With hybrid DFT (HSE06), we obtain for Sc3InS6 [R3] a formation enthalpy of -1.73 eV atom⁻¹. With GLLB-SC, we obtain for Ga4TeSeS2 [P3m1] (2 + 2 superlattice) a hole effective mass mh* harmonically averaged over directions of 0.280 m0. With DFT (PBEsol), we obtain for AgAl2S3Br [Cm] (remark: doubtful) a hole effective mass mh* harmonically averaged over directions of 1.294 m0. With DFT (r2SCAN), we obtain for NaLiB2C2 [P-6m2] (4 + 4 superlattice) a formation enthalpy of -0.33 eV atom⁻¹. With DFT-LDA, we obtain for a 2D sheet of Nb1 Se1 Te1 (parallel-stacked bilayer, Se on top of Nb) (remark: doubtful) a WF of 5.33 eV. Calculations on orthorhombic Ag1 Ba2 Ir1 S4 [No. 38] (superlattice with 2/2 periodicity) with DFT-LDA yield a formation enthalpy of -1.25 eV atom⁻¹. Calculations on B2 RuAl [No. 221] with MN15-L yield a D(E) averaged from about 0.4 eV below to about 0.4 eV above EF of 0.720 states/eV per atom. Calculations on orthorhombic Si3 Y1 [No. 63] with AM05 yield a theoretical band gap of 0.00 eV. With SCAN, we obtain for rutile SnO₂ a mean atomic volume of 12.1 Å3/atom. Measurements on SnO2 (P42/mnm) find a volume of 11.91 Å³/atom (diffraction). With DFT (r2SCAN), we obtain for tetragonal Au1 Ca1 Co1 Ge2 [No. 119] a D(E) averaged from about 0.4 eV below to about 0.4 eV above EF of 0.415 states/eV per atom, a near-EF spin polarization of -14.04 % and a largest atomic spin magnetic moment of 1.651 μ_B. Calculations on tetragonal Ga4 Nd1 Sb2 Y1 [No. 123] (superlattice with 2/2 periodicity) with DFT (PBEsol) (remark: doubtful: the cells may be in different spin or electronic states, so their differences needn't come from the stated change) yield a density ρ of 7.317 g cm⁻³, an average nearest-neighbor distance of 3.096 angstrom, an a of 4.456 angstrom, a cell length c of 17.27 angstrom, a mean bond length at the Nd site for 12-fold coordination of 3.125 angstrom and a mean bond length at the Y site for 12-fold coordination of 3.112 angstrom. With DFT (r2SCAN), we obtain for tetragonal Co1 Hf1 In1 Pd1 [No. 129] a D(E) averaged from about 0.4 eV below to about 0.4 eV above EF of 0.412 states/eV per atom, a near-EF spin polarization of 9.69 % and a largest atomic spin magnetic moment of 1.441 μ_B. With DFT-LDA, we obtain for a 2D sheet of O3 Sn1 Zn1 (remark: doubtful) a WF of 5.56 eV. With DFT (PBEsol), we obtain for galena (PbS) [Fm-3m] a density ρ of 7.727 g cm⁻³, an average nearest-neighbor distance of 2.951 angstrom, an a of 5.903 angstrom and a mean bond length at the S site for 6-fold coordination of 2.951 angstrom. In the lab, it shows a density of 7.6 g/cm³ (rock salt, 300 K) and a = 5.936 Å (galena). Calculations on tetragonal B1 Cr1 Mo1 [No. 125] (superlattice with 2/2 periodicity) with hybrid DFT (HSE06) yield a theoretical band gap of 0.00 eV. With hybrid DFT (HSE06), we obtain for purple plague (AuAl2) [Fm-3m] (remark: doubtful: it includes the strain energy of another functional's geometry) a formation enthalpy of -0.46 eV atom⁻¹. In the lab, it shows a formation enthalpy of -0.437 eV/atom (298 K). With DFT (PBEsol), we obtain for Ba2MoWO8 [P2/c] (2 + 2 superlattice) a mean atomic volume of 16.5 Å3/atom. Calculations on cubic Ga1 N1 Y3 [No. 221] with hybrid DFT (HSE06) yield a D(E) averaged from about 0.4 eV below to about 0.4 eV above EF of 0.319 states/eV per atom. With DFT (r2SCAN), we obtain for cubic Cu2 Nb1 [No. 227] (remark: doubtful) a mean atomic volume of 13.6 Å3/atom. Calculations on monoclinic Au1 Cu1 In2 Pd6 [No. 5] (superlattice with 1/1 periodicity) with hybrid DFT (HSE06) yield a formation enthalpy of -0.50 eV atom⁻¹. With MACE-MPA-0 (machine-learned potential), we obtain for monoclinic ordered Hf₁.₅Ti₁.₅Al [No. 11] (superlattice with 2/2 periodicity) a formation enthalpy of -0.21 eV atom⁻¹. With DFT-LDA, we obtain for hexagonal Al1 Ga1 Mg2 Pt2 [No. 187] (superlattice with 1/1 periodicity) a D(E) averaged from about 0.4 eV below to about 0.4 eV above EF of 0.303 states/eV per atom. Calculations on tetragonal Ca4 Ge2 La1 Lu1 N2 [No. 123] (superlattice with 1/1 periodicity) with SevenNet-0 (machine-learned potential) yield a compression modulus of 67 GPa. With rev-vdW-DF2, we obtain for tetragonal Al1 Mo1 Nb1 W1 [No. 123] (superlattice with 1/1 periodicity) a D(E) averaged from about 0.4 eV below to about 0.4 eV above EF of 0.868 states/eV per atom.